Task: estimate the PBE result for NiAs-type chromium antimonide (magnetic ordering: ferromagnetic).
Answer: average volume per atom 20 Å^3/atom
When CrSb (P63/mmc) is measured, the volume is 19.88 Å³/atom (diffraction).

Task: estimate the SevenNet-l3i5+D3(BJ) (machine-learned potential) result for ordered CuIn0.5Al0.5O2 (space group P-3m1) (P = 1.5 GPa).
Answer: average volume per atom 12 Å^3/atom

Task: estimate the MACE-MPA-0 (machine-learned potential) result for MnAlF5 (space group Immm).
Answer: average volume per atom 13 Å^3/atom
In the lab, MnAlF5 (Cmcm) shows a volume of 12.03 Å³/atom (diffraction).

Task: estimate the SevenNet-l3i5+D3(BJ) (machine-learned potential) result for PbIn2ZrO6 (space group R32).
Answer: average volume per atom 14 Å^3/atom

Task: estimate the vdW-DF-cx result for Li3Hg (space group Pm-3m).
Answer: average volume per atom 18 Å^3/atom
In the lab, Li3Hg (Fm-3m) shows a volume of 17.65 Å³/atom (diffraction).

Task: estimate the PBEsol result for HfMo3N4 (space group C2/m) (+1.2% strain applied along the [100] axis).
Answer: average volume per atom 10 Å^3/atom

Task: estimate the rVV10 result for MoSnTe4 (space group P3m1).
Answer: average volume per atom 30 Å^3/atom

Q: What does PBE give for MnNiP (space group P-62m)?
A: The average volume per atom is 11 Å^3/atom.

Q: What does r2SCAN+D3(BJ) give for ordered PtTe0.5Se1.5 (space group P2/m) (-1% (001) biaxial strain)?
A: The average volume per atom is 22 Å^3/atom.

Task: estimate the r²SCAN result for Ti2CdSi (space group Imma).
Answer: average volume per atom 16 Å^3/atom

Q: What does GFN1-xTB (tight binding) give for RuO2 (space group Fm-3m) (at 3 GPa)?
A: The average volume per atom is 10 Å^3/atom.
In the lab, RuO2 (P42/mnm) at ambient pressure shows a volume of 10.45 Å³/atom (diffraction).

Q: What does PBEsol give for NiCoB2 (space group P21/m)?
A: The average volume per atom is 8 Å^3/atom.

Task: estimate the PBE result for BiAlO3 (space group R3m).
Answer: average volume per atom 11 Å^3/atom

Q: What does PBEsol give for Cd2InGa3O8 (space group R-3m) (+1.2% biaxial strain in the (0001) plane)?
A: The average volume per atom is 12 Å^3/atom.

Q: What does SevenNet-0 (machine-learned potential) give for SbHF2 (space group P4/mmm)?
A: The average volume per atom is 21 Å^3/atom.

Task: estimate the PBE+D3(BJ) result for antimony selenoiodide (space group Pnma) (-1.2% (100) biaxial strain).
Answer: average volume per atom 30 Å^3/atom
In the lab, unstrained SbSeI (Pnma) shows a volume of 31.15 Å³/atom (diffraction).

Task: estimate the PBE result for ordered Ga0.5Al0.5P (space group P3m1) (+1% strain applied along the [0001] axis).
Answer: average volume per atom 21 Å^3/atom

Q: What does LDA give for NaBiZr2O6 (space group R3) (P = 4 GPa)?
A: The average volume per atom is 13 Å^3/atom.

Task: estimate the PBEsol result for ordered Cr2S1.5Se1.5 (space group R3).
Answer: average volume per atom 17 Å^3/atom

Task: estimate the MACE-MPA-0 (machine-learned potential) result for LaPdIn2 (space group Cmmm) (remark: doubtful: it relaxed to a cell whose proportions differ from the given one's by over 8%).
Answer: average volume per atom 26 Å^3/atom
Measurements on LaPdIn2 (Cmcm) find a volume of 23.24 Å³/atom (diffraction).

Task: estimate the PBEsol result for HfWO5 (space group Amm2).
Answer: average volume per atom 14 Å^3/atom

Q: What does PBEsol give for Ni2Cu3 (space group C2/m) (-3% uniaxial strain along [100])?
A: The average volume per atom is 11 Å^3/atom.

Q: What does PET-OMat-S (machine-learned potential) give for rock-salt AgCl (space group Fm-3m)?
A: The average volume per atom is 22 Å^3/atom.
As measured, it has a volume of 21.33 Å³/atom (diffraction).

Task: estimate the PET-OMAD-S (machine-learned potential) result for Ti6AlSiC4 (space group P-6m2) (-3% uniaxial strain along [11-20]).
Answer: average volume per atom 12 Å^3/atom

Q: What does PBE give for CuInO2 (space group P4mm) (at 1.5 GPa)?
A: The average volume per atom is 13 Å^3/atom.
In the lab, CuInO2 (R-3m) at ambient pressure shows a volume of 13.60 Å³/atom (diffraction).

Q: What does vdW-DF-cx give for NbMo2VS8 (space group P-6m2)?
A: The average volume per atom is 18 Å^3/atom.

Task: estimate the PBEsol result for O2-LCO (space group P63mc).
Answer: average volume per atom 8 Å^3/atom
In the lab, LiCoO2 (R-3m) shows a volume of 8.04 Å³/atom (298 K, diffraction).

Q: What does PBEsol+SOC give for rocksalt germanium selenide (space group Fm-3m)?
A: The average volume per atom is 22 Å^3/atom.
In the lab, GeSe (Pnma) shows a volume of 22.57 Å³/atom (diffraction).

Task: estimate the PBE result for MgGeO2 (space group Pm).
Answer: average volume per atom 15 Å^3/atom

Q: What does rev-vdW-DF2 give for ZnGe2ZrO5 (space group P3m1)?
A: The average volume per atom is 15 Å^3/atom.

Task: estimate the PBE result for TiWCN (space group Pmm2).
Answer: average volume per atom 10 Å^3/atom

Task: estimate the PBEsol result for PbCdSSe (space group R3m).
Answer: average volume per atom 31 Å^3/atom